| Compound | Space group | System | Method | Remark | Result | observed |
|---|---|---|---|---|---|---|
| marcasite-type FeSe2 | Pnnm | -2.4% biaxial strain in the (100) plane | DFT (PBEsol) | - | maximum distance from Fe to its first-shell neighbors 2.321 Å; strain perpendicular to the (100) plane 1.639 % | - |
| GaAl₂Sb₂As | I4̄m2 | - | HSE06@PBE | - | theoretical min. direct gap 1.077 eV | - |
| GaBNP | P3m1 | (0001) biaxial strain, ε = +2.4% | DFT (PBE) | - | average volume per atom 12.6 Å³ per atom | - |
| CsCl-type ruthenium monosilicide | Pm3̄m | - | DFT (PBEsol) | - | length of lattice vector a 2.910 Å; mass density 8.707 g/cm³; average distance from each atom to its closest neighbor 2.520 Å | a = 2.9 Å (α, CsCl type), density = 8.5 g/cm³ (β, B2) |
| 3C-SiC | F-43m | at 8 GPa | PET-OMAD-S (machine-learned potential) | - | speed of sound (longitudinal, polycrystalline) 12.03 km s⁻¹; shear sound speed (polycrystalline) 7.323 km s⁻¹; ΘD (elastic) 1118 K | SiC (3C, F-43m) at ambient pressure: Debye temperature = 1200 K (quoted as acoustic-phonon Debye temperature, approximate); SiC (cubic, F-43m) at ambient pressure: longitudinal speed of sound = 11.2 km/s; SiC (phase not stated) at ambient pressure: transverse speed of sound = 7.27 km/s |
| hafnium molybdenum niobium nitride (Hf₂MoNbN₄) | I4̄m2 | - | SevenNet-l3i5 (machine-learned potential) | - | stiffness matrix element C44 32.28 GPa; polycrystalline Poisson's ratio ν (Hill average) 0.387; speed of sound (longitudinal, polycrystalline) 5.817 km s⁻¹; shear sound speed (polycrystalline) 2.498 km s⁻¹; ΘD (elastic) 374.1 K | - |
| intermetallic BaRh₂ | Fd3̄m | - | DFT (PBEsol) | - | DOS near EF (about ±0.2 eV) 1.289 states/eV per atom; directionally averaged bare plasma frequency 3.787 eV; directionally averaged resistivity–mean free path product 9.746 10⁻¹⁶ Ω m² | - |
| intermetallic TiMo₂Pt | P4₂/mmc | - | EAM (force field) | - | compression modulus 210 GPa | - |
| potassium sodium oxide (K₅Na₃O₄) | P4̄3m | - | DFT (PBEsol) | - | effective mass of electrons 0.37 m0 | - |
| zinc-blende gallium(III) phosphide | F4̄3m | - | SCAN | - | average volume per atom 20.5 Å³ per atom | volume = 20.24 Å³/atom (diffraction) |
| intermetallic Ag₂Ga₃ | P3̄m1 | - | PET-OMat-S (machine-learned potential) | - | stiffness matrix element C44 6.34 GPa; polycrystalline Poisson's ratio ν (Hill average) 0.439; speed of sound (longitudinal, polycrystalline) 3.244 km s⁻¹; shear sound speed (polycrystalline) 1.071 km s⁻¹; ΘD (elastic) 135.0 K | - |
| B2 ScAg | Pm3̄m | under uniaxial strain of +1% in the [001] direction | PET-OMAD-S (machine-learned potential) | - | E_strain 0.267 meV/atom; uniaxial stress σ (positive in tension) 0.442 GPa | - |
| titanium niobium carbide (TiNb₂C₃) | P3̄m1 | - | r2SCAN meta-GGA | - | lowest ω_opt(Γ) (< 0 if imaginary) 121.9 cm⁻¹ | - |
| TaW | Pm-3m | 1 + 1 superlattice | r2SCAN meta-GGA | - | DOS near EF (about ±0.4 eV) 0.675 states/eV per atom; directionally averaged bare plasma frequency 8.086 eV; directionally averaged resistivity–mean free path product 6.138 10⁻¹⁶ Ω m² | - |
| alpha-NaFeO2-type potassium bismuth disulfide | - | - | PET-OMAD-S (machine-learned potential) | without LO-TO splitting | ω_max(Γ) 246 cm⁻¹ | - |
| sodium indate (NaInO₂) | R3̄m | under uniaxial strain of +0.5% in the [0001] direction | DFT (PBEsol) | - | theoretical min. direct gap 2.049 eV | unstrained NaInO2 (R-3m): band gap = 3.9 eV (powder) |